| Crystal | Symmetry | System | observed | Functional | Remark | Result |
|---|---|---|---|---|---|---|
| t-hafnium dioxide | - | ε_[001] = +2%, uniaxial | unstrained HfO2 (P21/c): highest zone-centre phonon 773 cm⁻¹ (Raman scattering) | DFT (PBEsol) | without LO-TO splitting | highest zone-center phonon frequency 669 cm⁻¹ |
| MoReSe4 | - | sheet, +2.25% uniaxial strain along a shortest lattice vector, other dimensions held | - | DFT (PBE) | - | mean distance to the nearest neighbour 2.524 Å; height between the outermost atoms 3.519 Å; shortest distance from Mo to its first shell of neighbours 2.547 Å; longest distance from Mo to its first shell of neighbours 2.600 Å |
| N5Ta4 | I4/m, no. 87 | (110)-plane biaxial strain: -1% | - | DFT (PBEsol) | - | volume 11 Å³ per atom |
| NbW | Pm-3m, no. 221 | at 4 gigapascals | - | PET-MAD-S 1.6 (machine-learned potential) | without LO-TO splitting | highest zone-center phonon frequency 195 cm⁻¹ |
| Li2NbO6Ta | R-3, no. 148 | ε_[1-100] = -2%, uniaxial | - | PW91 | doubtful | hole mass (harmonic mean over directions) 1.742 m_e |
| Ba4NbS8Sb | C2/m, no. 12 | ε_[010] = -2.4%, uniaxial | - | DFT (PBE) | - | calculated band gap 0.0 eV |
| 1T-SnSe2 | P-3m1 | at 2 GPa | SnSe2 (P-3m1) at ambient pressure: band gap 1.23 eV (piezoreflectance and absorption) | r2SCANh | - | calculated band gap 0.8 eV |
| S3SnSr | Pnma, no. 62 | +4.5% strain along the [100] axis, no transverse cell relaxation | - | DFT (PBE) | - | mean electron effective mass 0.57 electron masses |